formula & symmetry & system & measured & method & result \\
\hline
Ir₂CrMnO₅F₃ & P2₁/c & - & - & r²SCAN+U & energy of formation -1.9 eV per atom \\
MnCo₃Bi₄O₁₂ & P1 & - & - & r²SCAN & volume 13 Å³ per atom \\
CsCaCl3 & I4/mcm & - & - & DD-RSH-CAM with spin-orbit coupling & computed band gap 8.9 eV \\
SnRbCl₃ & Pnma & no spin & - & r²SCAN & volume 34 Å³ per atom \\
Ni₉Fe₃Li₂Si₄P₃ & P6̄ & - & - & r²SCAN & net moment 0.3 μB per atom \\
EuPb3 & Pm-3m & - & - & r²SCAN+rVV10 & computed band gap 0.0 eV \\
ScNbFeSi2 & C2/m & - & - & r²SCAN & volume 15 Å³ per atom \\
BiAuLu & Pnma & - & - & r²SCAN & density 12.88 g/cm³; energy above competing phases 168 meV/atom; cohesive energy 3.94 eV/atom; states at Fermi level 0.34 per eV per atom \\
AgPdMg & P3̄m1 & - & - & r²SCAN & density 8.06 g/cm³; energy above competing phases 75 meV/atom; cohesive energy 3.30 eV/atom; states at Fermi level 0.33 per eV per atom \\
Lu₂RbOF₅ & Pm & - & - & r²SCAN & volume 13 Å³ per atom \\
FeTa3S6 & P6322 & - & - & GGA-PBE & volume 17 Å³ per atom \\
NaBr₂ & R3̄m & - & - & r²SCAN & volume 31 Å³ per atom \\
BiCuS2 & Cmc21 & - & BiCuS2 (Pnma): volume = 21.85 Å³/atom (diffraction) & r²SCAN+rVV10 & volume 22 Å³ per atom \\
LiMnVCl6 & P312 & - & - & PBEsol+U & highest vibration at Γ, with the longitudinal shift 360 cm⁻¹ \\
Zn₆Na₂O₇ & P6̄ & - & - & r²SCAN & volume 13 Å³ per atom \\
Cu₂RbI₂Br & Cmcm & - & - & r²SCAN+rVV10 & net moment 0.0 μB per atom \\
NbCu₂PN₄ & Pc & - & - & r²SCAN+rVV10 & computed band gap 1.3 eV \\
KCN & R3m & - & - & r²SCAN & computed least direct gap 6.13 eV \\
Ba2BeWO6 & Fm-3m & - & - & r²SCAN & net moment 0.0 μB per atom \\
IrCoFe₂ & Fm3̄m & - & - & r²SCAN & largest atomic moment 3.27 μB; magnetisation 2.12 T; size of the spin polarisation at Fermi level 59 %; lead of parallel spins over the best other order 137 meV per magnetic atom \\
rock-salt CsH & Fm3̄m & - & volume = 32.40 Å³/atom (diffraction) & r²SCAN & volume 32 Å³ per atom \\
Al₃AgTe₅ & P2₁ & - & - & r²SCAN & computed band gap 1.9 eV \\
MgTlCl₃ & Pm3̄m & - & - & r²SCAN & volume 25 Å³ per atom \\
VNaO₂ & I4₁/a & - & - & r²SCAN+U & density 4.26 g/cm³; energy above competing phases 31 meV/atom \\